Calculated properties

SnTaS₄ (#156)
functional: PBE+D3(BJ)
density of states within about 0.2 eV of the Fermi level: 0.323 states/eV per atom

HfZr₂TaSi₄ (#25)
functional: LAK
density of states within about 0.2 eV of the Fermi level: 0.416 states/eV per atom

PbMnO₃ (lead manganite) (#194)
functional: DFT-PBE
lowest optical phonon at the zone centre (negative if imaginary): -98.13 cm⁻¹

Mo₃WS₈ (#44), biaxial ε_∥ = -1%, (010) plane
functional: PET-OMat-S+D3(BJ) (machine-learned potential)
energy relative to the unstrained cell: 2.937 meV/atom
mean in-plane stress, positive in tension: -2.718 GPa

InSe, sheet, +2% biaxial strain in its plane
functional: DFT (LDA)
electron affinity: 4.72 eV

CuBiSCl2 (Cmcm), -2% uniaxial strain along [010]
functional: DFT-PBE
calculated band gap: 0.57 eV
experiment: unstrained CuBiSCl2 (Cmcm): band gap 1.44 eV (polycrystal, optical transmission)

Ag2NiSn (P4/nmm), +3% biaxial strain in the (110) plane
functional: DFT-PBEsol
remark: doubtful
energy relative to the unstrained cell: 11.75 meV/atom

CoNiGeSi (#4), biaxial ε_∥ = -0.5%, (100) plane
functional: DFT-PBE
lattice constant a: 4.588 Å
lattice constant b: 4.566 Å
lattice constant c: 4.562 Å
density: 7.589 g/cm³
mean distance to the nearest neighbour: 2.357 Å
shortest distance from Ge to its first shell of neighbours: 2.408 Å

Na₃PaF₈ (sodium octafluoroprotactinate(V)) (#139), under uniaxial strain of +1.2% in the [001] direction
functional: SevenNet-l3i5 (machine-learned potential)
energy relative to the unstrained cell: 0.498 meV/atom
uniaxial stress, positive in tension: 0.949 GPa

RuFe (Pm-3m)
functional: WC
density of states within about 0.2 eV of the Fermi level: 1.384 states/eV per atom
mean Fermi velocity: 3.750 10⁵ m/s
spin polarisation near the Fermi level: -14.20 %
largest spin moment on one atom: 2.522 μB

Hf3P2Se2S (Amm2), at 4.5 GPa
functional: DFT-PBE
longest distance from Se to its first shell of neighbours: 2.601 Å
change in volume: -4.409 %

CoAuSn₈ (#21)
functional: SevenNet-0 (machine-learned potential)
lowest optical phonon at the zone centre (negative if imaginary): 28.74 cm⁻¹

MnHfO₃ (#161), biaxial ε_∥ = -0.75%, (0001) plane
functional: DFT-PBE
volume: 12.0 Å³ per atom

TaWSi4 (Cmmm), -0.75% uniaxial strain along [001]
functional: DFT-PBEsol
lowest optical phonon at the zone centre (negative if imaginary): 142.2 cm⁻¹

Al2AsSb (P3m1)
functional: DFT-r2SCAN
calculated smallest direct gap: 0.714 eV

Li₂CuP (#63)
functional: PET-OMat-S (machine-learned potential)
volume: 14.7 Å³ per atom
experiment: Li2CuP (P-3m1): volume 13.68 Å³/atom (diffraction)